We ran r2SCAN, from the optical spectrum on rhombohedral Sr₅Sm₂Rh in R-3m, #166 and found that its free-carrier plasma frequency ωp is 1.80 eV. When rhombohedral Cs₃As₄P₃ in R3, #146 is calculated with r2SCAN+rVV10, the mass density is 3.53 g/cm3, the E_compound − E_competing phases is 98 meV per atom and the cohesive energy per atom is 2.94 eV/atom. When orthorhombic Y₄Sb₃Te₅ in Pmm2, #25 is calculated with r2SCAN+rVV10, the volume per atom is 28.2 Å3/atom. We ran r2SCAN meta-GGA on trigonal ordered K₁.₅Na₁.₅ScIn₂O₆ in P-3m1, #164 and found that its rigidity modulus is 63 GPa and its Young's modulus E is 158 GPa. As measured, LiCoO2 (R-3m) has a thermal conductivity of 4 W/(m K) (polycrystal, 280 K, steady-state). When layered LiCoO₂ (temperature: 300) is calculated with HSE06 hybrid DFT, the lattice thermal conductivity (LTC) along the highest-LTC direction, HSE06-BTE, 300 K is 33.63 W m⁻¹ K⁻¹, the directionally averaged lattice thermal conductivity κL of the isotopically pure crystal at 300 K from the HSE06 phonon BTE is 25.28 W m⁻¹ K⁻¹, the proportion of heat-carrying phonon scattering due to 4-phonon interactions at 300 K (Peierls-Boltzmann equation, HSE06 hybrid functional) is 20.0 %, the MFP below which phonons contribute 50% of κ_lat at 300 K (HSE06, BTE) is 23.5 nm, the BTE-calculated a-axis lattice thermal conductivity κL at T = 300 K at the HSE06 level is 33.63 W m⁻¹ K⁻¹ and the κL along b at 300 K (BTE, HSE06) is 33.63 W m⁻¹ K⁻¹. We ran r2SCAN meta-GGA on MgTi(PO4)2 in C2/m and found that its volume per atom is 11.0 Å3/atom. When tetragonal Mg₂CdAs₂ in I4₁/acd, #142 (temperature: 300) is calculated with Boltzmann equation in PET-MAD, on a structure that the potential relaxed and DFT didn't, the average phonon thermal conductivity at 300 K from Boltzmann transport with an ML potential is 1.02 W m⁻¹ K⁻¹, the lattice thermal conductivity along the most conductive direction at 300 K from the Boltzmann transport equation with a machine-learned potential is 1.08 W m⁻¹ K⁻¹, the lattice contribution to the thermal conductivity at 300 K, minimized over direction (Boltzmann equation, ML interatomic potential) is 0.90 W m⁻¹ K⁻¹, the lattice thermal conductivity anisotropy ratio κ_max/κ_min at 300 K (BTE, machine-learned potential) is 1.20, the orientation-averaged phonon thermal conductivity at 300 K excluding phonon-isotope scattering (BTE with MLIP force constants) is 1.02 W m⁻¹ K⁻¹ and the mean frequency-normalised phonon linewidth at 300 K from MLIP-based Boltzmann transport is 3.08 %. When tetragonal LaCuOS in P4/nmm, #129 is calculated with r2SCAN meta-GGA, the rigidity modulus is 43 GPa and the Young's modulus E is 112 GPa.